Simulation summary

r2SCAN meta-GGA gives triclinic TiSi2GeO8 (P-1) (under 8 GPa pressure) (remark: doubtful) an electron effective mass m* of 2.29 mₑ. MACE-MPA-0 (machine-learned potential) predicts that hexagonal ordered Cd0.5Zn0.5O (P-6m2) has a formation energy of -1.21 eV/atom. AM05 gives Ca3Zr3Sn2C2 (P-4m2) (+1% biaxial strain in the (100) plane) a N(E) within ~0.2 eV of E_F of 0.517 states/eV per atom. PET-OMat-S (machine-learned potential) gives monoclinic TaMo5N6 (C2/m) (under 4 GPa pressure) a volume of 10.1 Å3/atom. PBE+D3(BJ) gives CuInBr4 (C2/m) (at 2 GPa) (remark: doubtful) an electron effective mass m* of 0.34 mₑ. rSCAN gives cubic SrHfO3 (remark: without LO-TO splitting) an ω_max(Γ) of 601 cm^-1. DFT (PBE) predicts that orthorhombic ordered Sn0.4Ge0.3Si0.3 (Imm2) (+1.5% uniaxial deformation along [001], cell otherwise fixed) has a nearest-neighbor distance averaged over all atoms of 2.579 Å, a smallest first-neighbour distance of silicon of 2.508 Å and a maximum first-shell bond length around silicon of 2.637 Å. r2SCAN meta-GGA gives orthorhombic BaPbZr2O6 (Pmm2) (-1.5% (100) biaxial strain) an electron effective mass m* of 0.73 mₑ. DFT (PBEsol) predicts that a sheet of TaMoS4 (biaxial in-plane strain ε = +0.8%) has a nearest-neighbor distance averaged over all atoms of 2.420 Å, a vertical distance between the top and bottom atoms of 3.099 Å, a smallest first-neighbour distance of sulfur of 2.415 Å and a maximum first-shell bond length around sulfur of 2.458 Å. DFT (PBE) predicts that Pb5C3Ge2 (R3m) has a N(E) within ~0.2 eV of E_F of 0.258 states/eV per atom. CHGNet 0.3.0+D3(BJ) (machine-learned potential) gives antifluorite Li2S (Fm-3m) (+2% (001) biaxial strain, out-of-plane dimension fixed) a ΔE vs. the undeformed cell of 3.759 meV atom⁻¹ and a mean biaxial stress (tension positive) of 1.793 GPa. DFT (PBE) gives tetragonal PbTiO3 (P4mm) a volume of 14.1 Å3/atom. As measured, it has a volume of 12.67 Å³/atom (158 K, diffraction). DFT (PBEsol) gives tetragonal ordered Ge0.5Si0.5O2 (I4_1md) (+0.75% [001] uniaxial strain) a lattice constant a of 6.081 Å, a c-axis lattice parameter of 5.618 Å, a crystal density of 5.267 g/cm^3, a nearest-neighbor distance averaged over all atoms of 1.796 Å, a smallest first-neighbour distance of oxygen of 1.773 Å and a maximum first-shell bond length around oxygen of 1.889 Å. PET-OMat-S (machine-learned potential) gives tetragonal Cu4BN2Cl (P4/mmm) a minimum optical phonon frequency ω_min at the Γ point (imaginary modes negative) of 46.29 cm^-1. DFT (PBEsol) predicts that hexagonal Os (P6_3/mmc) (+1% (11-20) biaxial strain) has a N(E) within ~0.2 eV of E_F of 0.606 states/eV per atom, a mean Fermi speed of 7.859 10⁵ m/s, a ΔE vs. the undeformed cell of 8.085 meV atom⁻¹ and a mean biaxial stress (tension positive) of 8.980 GPa. HSE06 hybrid DFT predicts that a sheet of Hf2S2SeTe (remark: doubtful: the step to a band edge, which was taken from another method's bands, may not hold here) has an electron affinity χ of 4.66 eV. GW (G0W0@PBE) gives orthorhombic perovskite BaTiO3 (-1.5% (010) biaxial strain) a calculated E_gap of 3.59 eV. In the lab, unstrained BaTiO3 (tetragonal, P4mm) shows a band gap of 3.26 eV (298 K). r2SCAN+rVV10 gives hexagonal InB2N3 (P-6m2) (keeping the GaB2N3 lattice) a N(E) within ~0.4 eV of E_F of 0.306 states/eV per atom. r2SCAN meta-GGA predicts that monoclinic InBN2 (Cm) (+2% [010] uniaxial strain) has a ΔE vs. the undeformed cell of 6.658 meV atom⁻¹ and a tension-positive uniaxial stress of 9.489 GPa. SevenNet-0 (machine-learned potential) gives chalcopyrite ZnGeAs2 (I-42d) a stiffness matrix element C44 of 21.00 GPa, a Voigt-Reuss-Hill Poisson ratio ν_VRH of 0.364, an aggregate compressional wave velocity V_P of 3.991 km/s, a S-wave velocity of the polycrystalline material of 1.844 km/s and a θ_D from elastic constants of 215.8 K. Experimentally, it has a transverse speed of sound of 2.73 km/s and a Debye temperature of 263 K (from elastic constants). DFT-LDA predicts that monoclinic FeNiB2 (P2/c) (remark: doubtful: it includes the strain energy of another functional's geometry) has a formation energy of -0.45 eV/atom. MACE-MPA-0 (machine-learned potential) gives hexagonal CaTe (P6_3/mmc) a volume of 40.2 Å3/atom. Measurements on CaTe (Fm-3m) find a volume of 31.93 Å³/atom (diffraction). PBE+rVV10L gives trigonal Hg6S5Se (P3m1) (remark: doubtful: it includes the strain energy of another functional's geometry) a formation energy of -0.16 eV/atom. DFT-LDA predicts that orthorhombic NiSi (Pnma) (keeping the TiSi lattice) has a calculated E_gap of 0.00 eV. Measurements on unstrained NiSi (Pnma) find a band gap of 0 eV (metallic, no gap).